- CuZnSTe (space group R3m), Sb on the Zn site (SbZn), 25% Sb-doped: WC density of states within about 0.4 eV of the Fermi level 0.415 states/eV per atom
- HfNbCN (space group R3m), neutral N vacancy (VN), supercell size: 28 atoms: PBEsol density of states within about 0.4 eV of the Fermi level 0.344 states/eV per atom
- PtBi2 (space group P31m): PBE density of states within about 0.4 eV of the Fermi level 0.428 states/eV per atom
- AuCu3Sn4 (space group P-3m1), Fe substituting for Cu (next to 1 Au, 1 Cu and 6 Sn), 1 in 12: PBEsol density of states within about 0.4 eV of the Fermi level 0.383 states/eV per atom, spin polarisation near the Fermi level -14.52 %, net spin moment of the cell 1.208 μB, largest spin moment on one atom 1.377 μB
- Hf2WTi2C5 (space group R3m): PBE density of states within about 0.4 eV of the Fermi level 0.236 states/eV per atom
- ordered Sn0.5Ge0.5 (space group Pmma): AM05 density of states within about 0.4 eV of the Fermi level 0.116 states/eV per atom
- Co3Pt2Ni3 (space group P4mm), Zn on the Co site (ZnCo) (next to 4 Co, 4 Ni and 4 Pt), 16.7% Zn-doped: PBEsol density of states within about 0.4 eV of the Fermi level 1.202 states/eV per atom, spin polarisation near the Fermi level -47.41 %, net spin moment of the cell 13.55 μB, largest spin moment on one atom 1.757 μB
- TiTaSi4 (space group C2), Mo on the Ti site (MoTi), 1 in every 5 substituted: r2SCAN+SOC density of states within about 0.4 eV of the Fermi level 0.382 states/eV per atom
- TaPbS2 (space group P63/mmc), neutral Ta interstitial (Ta_i), supercell size: 32 atoms: PBE density of states within about 0.4 eV of the Fermi level 0.317 states/eV per atom
- Ga2AlBi3 (space group P3m1), Mg on the Al site (MgAl), 1 in every 4 substituted: LDA density of states within about 0.4 eV of the Fermi level 0.172 states/eV per atom
- MgCu2-type CaAl2, neutral Al on the Ca site (AlCa), supercell size: 24 atoms: revTPSS density of states within about 0.4 eV of the Fermi level 0.504 states/eV per atom
- Hf4WC5 (space group R-3m), Ta on the Hf site (TaHf) (site 1 of 2), 1 in every 12 substituted: PBE density of states within about 0.4 eV of the Fermi level 0.184 states/eV per atom
- TaTi2NbO8 (space group Pmmm): optB86b-vdW density of states within about 0.4 eV of the Fermi level 0.555 states/eV per atom, spin polarisation near the Fermi level 28.20 %, largest spin moment on one atom 0.386 μB
- Zr2Ir (space group I4/mcm), Ag on the Ir site (AgIr), 1 in every 8 substituted: r2SCAN density of states within about 0.4 eV of the Fermi level 1.061 states/eV per atom
- Pt2Sn3 (space group P63/mmc), neutral Sn vacancy (VSn) (6-fold site), supercell size: 30 atoms: PBE (remark: doubtful) density of states within about 0.4 eV of the Fermi level 0.378 states/eV per atom
- CoPd (space group P3m1): PBEsol density of states within about 0.4 eV of the Fermi level 1.048 states/eV per atom, spin polarisation near the Fermi level -63.85 %, largest spin moment on one atom 1.938 μB [experimental value: CoPd (phase not stated): ordered moment = 1.97 μB (for Co, neutron diffraction)]
- Nb3Se2S4 (space group P1): RPBE (remark: doubtful) density of states within about 0.4 eV of the Fermi level 0.690 states/eV per atom
- CuZnO2 (space group P3m1): LDA density of states within about 0.4 eV of the Fermi level 0.701 states/eV per atom
- CsO2 (space group I4/mmm), neutral O interstitial, under -2% of biaxial strain in the (001) plane, 24-atom cell: r2SCAN+SOC density of states within about 0.4 eV of the Fermi level 1.169 states/eV per atom
- FeB-type titanium monosilicide (space group Pnma), Sb on the Si site (SbSi), 25% Sb-doped: r2SCAN density of states within about 0.4 eV of the Fermi level 0.502 states/eV per atom
- NbWS4, neutral W on the Nb site (WNb) in a sheet, supercell size: 36 atoms: GFN1-xTB (tight binding) density of states within about 0.4 eV of the Fermi level 0.509 states/eV per atom
- ZrMoSe4 (space group P-6m2): optB86b-vdW density of states within about 0.4 eV of the Fermi level 0.250 states/eV per atom
- fcc ruthenium metal: LAK density of states within about 0.4 eV of the Fermi level 1.137 states/eV per atom, Drude plasma energy (mean over directions) 10.37 eV, resistivity times mean free path, ρλ (mean over directions) 3.597 10⁻¹⁶ Ω m² [experimental value: Ru (P63/mmc): product of resistivity and mean free path = 5.06 10⁻¹⁶ Ω m² (film, by Fuchs' model, Fuchs-Sondheimer fit of resistivity against thickness)]
- HfZr3N4 (space group Pm-3m): rev-vdW-DF2 density of states within about 0.4 eV of the Fermi level 0.320 states/eV per atom